| Crystal | Space group | experiment | Theory | Volume [A^3/atom] |
|---|---|---|---|---|
| Sr2Zn2HgAl | P-6m2 | - | SG4 | 25.6 |
| AgCu3 | R-3m | - | PBEsol | 12.8 |
| Ba2Ni2Si3Ge | Pm | - | r2SCAN | 20.7 |
| CoPt3Se6 | R-3 | - | PBEsol | 19.5 |
| Ag2Ga3Sn3 | C222 | - | PBEsol | 20.7 |
| LaCN2F | P2_1/m | - | PET-MAD-S 1.6 (machine-learned potential) | 13.5 |
| Sc2NiAl4Si2 | I4/mmm | - | PBEsol | 16.2 |
| Sr2P2O7 | C2/m | Sr2P2O7 (Pna21): volume 14.42 Å³/atom (diffraction) | r2SCAN | 14.7 |